First-principles data

cubic Ga4SbAs3 (P-43m)
functional: PBE+D3
volume per atom: 25.0 Å³ per atom

TaMoN2 (P3m1)
functional: PET-OMAD-S (machine-learned potential)
volume per atom: 10.2 Å³ per atom

monoclinic Al2GaN3 (Cm)
functional: PBEsol
volume per atom: 10.8 Å³ per atom

high cristobalite (silicon(IV) oxide)
functional: PW91
volume per atom: 17.6 Å³ per atom
measured: volume = 15.04 Å³/atom (diffraction)

rock-salt GeC (Fm-3m)
functional: LDA
volume per atom: 10.2 Å³ per atom

AuCu3-type ScIn3 (Pm-3m)
functional: r²SCAN
volume per atom: 22.7 Å³ per atom
measured: volume = 22.18 Å³/atom (diffraction)

trigonal tin ditelluride (P-3m1)
functional: PBE+D3(BJ)
volume per atom: 30.3 Å³ per atom

rutile (titanium(IV) oxide)
functional: PET-OMAD-S (machine-learned potential)
volume per atom: 10.3 Å³ per atom
measured: volume = 10.41 Å³/atom (diffraction)